{"formula": "Zr3Ni4", "sg": "I4/mmm, No. 139", "xc": "r2SCAN+rVV10", "average volume per atom [A^3/atom]": 15}
{"formula": "CsTiSe2", "sg": "C2/c, No. 15", "xc": "r²SCAN", "average volume per atom [A^3/atom]": 36}
{"formula": "VGeO4", "sg": "I-4, No. 82", "xc": "MACE-MPA-0 (machine-learned potential)", "remark": "doubtful: it relaxed to a cell whose proportions differ from the given one's by over 8%", "average volume per atom [A^3/atom]": 21}
{"formula": "N", "sg": "R-3c", "xc": "rev-vdW-DF2", "remark": "doubtful: two programs disagree under rev-vdW-DF2", "average volume per atom [A^3/atom]": 20}
{"formula": "Ag2RuBr6", "sg": "R-3, No. 148", "xc": "LDA", "remark": "doubtful", "average volume per atom [A^3/atom]": 24}
{"formula": "Ag3Hg2In3Se8", "sg": "P-4, No. 81", "xc": "LDA", "average volume per atom [A^3/atom]": 28}
{"formula": "SrPtSn", "sg": "P213, No. 198", "expt.": "SrPtSn (Pnma): volume = 23.97 Å³/atom (diffraction)", "xc": "PET-OMat-S (machine-learned potential)", "average volume per atom [A^3/atom]": 29}
{"formula": "InGaSbAs", "sg": "Cm, No. 8", "case": "at 2 GPa", "xc": "SevenNet-l3i5 (machine-learned potential)", "average volume per atom [A^3/atom]": 29}